First-principles data

HSE06@PBE gives a freestanding sheet of ordered In0.5Ga0.5S (space group P6_3mc) (2 ML) a theoretical band gap of 2.28 eV. HSE03 gives a (10-10) slab of La3AgAl3Ge2 (space group P-62m) (18.9 Å thick) a theoretical band gap of 0.00 eV. DD-RSH-CAM predicts that MgAg2SiS4 (space group I-42m) has a theoretical band gap of 3.11 eV. HSE03 gives a (100) slab of NiNbO4 (space group C2/m) (11.4 Å thick) a theoretical band gap of 0.00 eV. HSE06 hybrid DFT gives a (100) slab of Cd3Zn2Se2Te3 (space group Imm2) (4.3 Å thick) a theoretical band gap of 2.50 eV. r2SCAN meta-GGA predicts that a (001) slab of Na6MgSn2 (space group C2/m) (9.2 Å thick) has a theoretical band gap of 0.20 eV. DFT (PBEsol) predicts that TiCo6Al5 (space group Cmmm) has a theoretical band gap of 0.00 eV. When MoSe1.5Te0.5 (alloy, P63/mmc) is measured, the optical gap is 1.42 eV (1 layer, photoluminescence peak). HSE06+D3 gives a freestanding sheet of ordered MoSe1.5Te0.5 (space group P2/m) (3 ML) a theoretical band gap of 1.38 eV. TM gives the (110) surface of Pd8Sn (space group I4/mmm) (11.7 Å film) a theoretical band gap of 0.00 eV. PBEsol+DMFT gives a (010) slab of CoNi2Se4 (space group C2/m) (7.2 Å thick) a theoretical band gap of 0.00 eV. HSE12+SOC predicts that the (001) surface of InAlPSb (space group P21/m) (9.7 Å film) has a theoretical band gap of 0.00 eV. HISS predicts that a (110) slab of YScCu2 (space group P4/mmm) (9.4 Å thick) has a theoretical band gap of 0.00 eV. DFT (PBEsol) gives a (010) slab of Mg2HfZr3N6 (space group C2/m) (14.3 Å thick) a theoretical band gap of 0.00 eV. HISS predicts that a (100) slab of InGaSSe (space group Pmn2_1) (3.9 Å thick) has a theoretical band gap of 2.02 eV. HISS gives Hf2Ta2GaSi (space group C2) a theoretical band gap of 0.00 eV. vdW-DF3-opt2 predicts that a (110) slab of ordered W0.625Mo0.375 (space group P4/mmm) (11.1 Å thick) has a theoretical band gap of 0.00 eV.